First-principles data

Ta2CTe2 in P-3m1 / r2SCAN+rVV10 / volume: 20 Å³/atom
elpasolite Cs2KGaF6 / PBE / calculated least direct gap: 6.05 eV
MnTcO3 in R-3, #148 / r2SCANh / volume: 11 Å³/atom
Na3Fe5O9 in P1 / r2SCAN+U / volume: 14 Å³/atom; vs measured: Na3Fe5O9 (C2/c): volume 12.59 Å³/atom (diffraction)
TlCl2 in I4/mcm, #140 / r2SCAN+rVV10 / bulk modulus: 20 GPa
MgZn3S4 in P-43m, #215 / r2SCANh / net magnetic moment: 0.0 μB/atom
Ca2FeO3Cl2 in C2/m, double counting: following, kelvin: 600 / PBEsol+DMFT at 600 K / magnetic ions' share of the states at the poorer edge of that gap: 37 %
Th3Zr2Pt5Sn5 in R3m, #160 / r²SCAN / net magnetic moment: 0.0 μB/atom
CrVTcO6 in P42nm, #102 / r2SCAN+U / largest atomic moment: 2.34 μB / magnetisation: 0.76 T / size of the spin polarisation at Fermi level: 100 % / lead of parallel spins over the best other order: 38 meV per magnetic atom
Pd5Cl14 in C2/m, #12, gap: HSE06, wavelength: 589, thickness: 500 / r2SCAN+rVV10 with independent particles and HSE06's gap, at long wavelengths / long-wave refractive index by independent particles: 3.33 / long-wave birefringence by independent particles: 1.598
Ba2BiO in I4/mcm, #140 / PBE / density: 6.11 g/cm³ / cohesive energy: 4.14 eV/atom / states at Fermi level: 0.15 per eV per atom
Ti2O(PO4)2 in I4/m, #87 / r²SCAN / formation energy: -2.8 eV/atom
V4SeS7 in P63mc, #186 / r2SCAN+rVV10 / calculated band gap: 0.2 eV
CuSe2S7 in C2, #5, no spin / PBE / volume: 36 Å³/atom
Ba4Zr3S10 in I4/mmm, #139 / r2SCAN+rVV10 / net magnetic moment: 0.0 μB/atom
EuGeSbO6 in P312, #149 / r²SCAN (remark: the magnetic order is undecided) / net magnetic moment: 0.7 μB/atom